Simulation summary

iron sesquioxide in #163 by r²SCAN+U -> computed smallest direct band-gap energy Eg,dir 2.06 eV; vs experimental value: Fe2O3 (corundum, R-3c): smallest direct gap = 2.58 eV (photoelectrochemical spectral response)
europium titanium oxide in #221 by r2SCAN -> shear modulus μ 114.3 GPa, E 287 GPa; vs experimental value: Young's modulus = 280 GPa (from the resonant ultrasound elastic moduli of Li et al.)
Cs3Ni2AsO2(AsO4)2 in P1 by r²SCAN+U -> V/N 18.2 Å³/atom
YbAlB4 in Cmmm by r2SCAN -> shear modulus μ 159 GPa, E 366 GPa
MnNi intermetallic in #62 by r2SCAN -> ρ_calc 7.92 g/cm^3, cohesive energy (E_coh) 4.14 eV per atom, N(EF) 0.411 per eV per atom
GaZrSe3 in P3m1 by r²SCAN+rVV10 -> magnetization M 0.00 Bohr magnetons per atom
In₂Li₂GeSe₆ in #9, gap: G0W0, wavelength: 589, thickness: 500 by r²SCAN+rVV10 with independent particles and G0W0's gap, at 589 nm -> refractive index n at 589 nm (below the direct band gap) 2.49, double refraction at 589 nm (if that is longer than the direct-gap wavelength) 0.067
Rh₈Hg₃Zn₂Sn₃ intermetallic in #221 by r2SCAN -> formation energy per atom -0.28 eV per atom